Computed values

Mo4CuGeC2 (space group P-6m2, no. 187), on the lattice of Mo4AuGeC2 by MACE-MPA-0 (machine-learned potential) → shear modulus (Hill average) 66.52 GPa, Young's modulus (Hill average) 174.3 GPa, elastic constant C11 252.5 GPa, elastic constant C12 106.6 GPa, elastic constant C13 115.8 GPa, elastic constant C33 199.8 GPa
Sn4Ge2Se3Te3 (space group P2/m, no. 10), +1% biaxial strain in the (001) plane, other dimensions held by PET-MAD-S 1.6 (machine-learned potential) → energy relative to the unstrained cell 1.759 meV/atom, mean in-plane stress, positive in tension 0.975 GPa
Ce2AgAuGe2 (space group P3m1, no. 156) by DFT (r2SCAN) → volume 23.1 Å³/atom
YAlO2S (space group P4mm, no. 99) by DFT-PBEsol → lowest optical phonon at the zone centre (negative if imaginary) 205.1 cm⁻¹, mean electronic relative permittivity 4.668, onset of strong absorption (10 per μm) 4.425 eV, reflectance at 589 nm 15.98 %, refractive index at 589 nm 2.332, extinction coefficient at 589 nm 0.000
MnHg3Se4 (space group P-43m, no. 215), +0.5% biaxial strain in the (111) plane by AM05+SOC → magnetic moment 0.62 μB/atom
YSc2InP (space group P4/mmm, no. 123) by SevenNet-0 (machine-learned potential) (remark: without LO-TO splitting) → highest zone-center phonon 459 cm-1
InGa5P3Sb3 (space group P3m1, no. 156) by PET-OMat-S (machine-learned potential) → elastic constant C44 25.59 GPa, Poisson's ratio (Hill average) 0.268, Vickers hardness (empirical estimate) 4.210 GPa, longitudinal speed of sound in a polycrystal 4.257 km/s, transverse speed of sound in a polycrystal 2.398 km/s, elastic Debye temperature 267.1 K
Hf2ReS3Se3 (space group Cm, no. 8), +0.5% biaxial strain in the (001) plane by r2SCAN+D3(BJ) → longest distance from S to its first shell of neighbours 2.604 Å, strain normal to the (001) plane -0.174 %
Zr6GeBi2 (space group P-62c) by MACE-MPA-0 (machine-learned potential) → formation energy -0.38 eV/atom
Rh4CuZnGa2 (space group P4/mmm, no. 123) by PET-MAD-S 1.6 (machine-learned potential) → elastic constant C44 101.7 GPa, Poisson's ratio (Hill average) 0.301, longitudinal speed of sound in a polycrystal 5.340 km/s, transverse speed of sound in a polycrystal 2.851 km/s, elastic Debye temperature 400.7 K
famatinite Cu3SbS4 (space group I-42m, no. 121), -0.5% uniaxial strain along [001] by DFT-PBEsol → density of states within about 0.2 eV of the Fermi level 0.251 states/eV per atom, energy relative to the unstrained cell 0.080 meV/atom, uniaxial stress, positive in tension -0.231 GPa
Hf4MnCu (space group P4/mmm, no. 123), +0.5% uniaxial strain along [100] by PET-OMat-S (machine-learned potential) → energy relative to the unstrained cell 0.200 meV/atom, uniaxial stress, positive in tension 0.726 GPa
MnSbS2Br (space group C2/m, no. 12), -3% biaxial strain in the (001) plane, other dimensions held by DFT-PBEsol → magnetic moment 1.00 μB/atom
MgScNO (space group Pbcm, no. 57), at 4.5 GPa by TASK → calculated band gap 2.35 eV
Pt7Cu (space group Fm-3m, no. 225) by M06-SX → density of states within about 0.2 eV of the Fermi level 0.546 states/eV per atom
D022 VPt3, spins alternating (101) planes by DFT-PBEsol → volume 14.4 Å³/atom [expt.: VPt3 (I4/mmm): volume = 14.58 Å³/atom (diffraction)]
Zr4Pd7Ge6 (space group Im-3m, no. 229) by DFT-PBEsol → density of states within about 0.4 eV of the Fermi level 0.679 states/eV per atom
MnZnF4 (space group Pnc2, no. 30) by DFT (r2SCAN) (remark: not the ground state) → shear modulus (Hill average) 28.75 GPa, Young's modulus (Hill average) 78.40 GPa, largest spin moment on one atom 4.398 μB, energy relative to the P-1 structure -1.13 meV/atom, Poisson's ratio (Hill average) 0.363, longitudinal speed of sound in a polycrystal 5.451 km/s
MgHg3S4 (space group R3m, no. 160), on the lattice of MgCd3S4 by evGW0@r2SCAN → calculated band gap 0.84 eV
Ba2HfZrF12 (space group C222, no. 21) by HSE06+BSE → binding energy of the lowest direct exciton 2.468 eV, energy of the lowest bright exciton 7.349 eV, refractive index at 589 nm with excitons 1.624
Sc4AsSb2Bi (space group P2/m, no. 10) by MS-B86bl → density of states within about 0.2 eV of the Fermi level 0.165 states/eV per atom
UPd2Ga2 (space group I4/mmm) by DFT (LDA) → volume 17.0 Å³/atom
KBaP (space group F-43m) by DFT-PBEsol → Poisson's ratio (Hill average) 0.298, longitudinal speed of sound in a polycrystal 3.668 km/s, transverse speed of sound in a polycrystal 1.968 km/s, elastic Debye temperature 198.5 K
strontium metatantalate (space group P-31m, no. 162) by HSE06+BSE → binding energy of the lowest direct exciton 1.121 eV, energy of the lowest bright exciton 4.958 eV, refractive index at 589 nm with excitons 2.093
Rh21CoPt2 (space group Immm, no. 71) by DFT (r2SCAN) → density 13.12 g/cm³, mean distance to the nearest neighbour 2.666 Å, lattice constant a 5.384 Å, lattice constant b 7.600 Å, lattice constant c 16.14 Å, mean distance from the Co site to its 12 nearest neighbours 2.656 Å
Ga3In2P2Sb3 (space group I-4m2, no. 119) by hybrid DFT (HSE06) (remark: doubtful: it includes the strain energy of another functional's geometry) → formation energy -0.24 eV/atom
RuPd3Ge2Si2 (space group P4mm, no. 99) by MS0 → density of states within about 0.2 eV of the Fermi level 0.190 states/eV per atom, spin polarisation near the Fermi level 16.48 %, largest spin moment on one atom 0.563 μB
Pd3TeSSe4 (space group P3m1, no. 156) by DFT (LDA) → volume 18.9 Å³/atom
Ge7Si4C3 (space group R3m), +0.8% biaxial strain in the (0001) plane by DFT-PBEsol → volume 17.3 Å³/atom
Mn2Au4Zn3 (space group C2/m, no. 12) by PET-OMat-S (machine-learned potential) → bulk modulus 108 GPa
K2Ag2TiSe4 (space group C222, no. 21) by SevenNet-l3i5+D3(BJ) (machine-learned potential) → bulk modulus 26 GPa
La3Al15Ge5O37 (space group Cc) by DFT-PBEsol (remark: doubtful: the cell isn't fully relaxed) → bulk modulus 126 GPa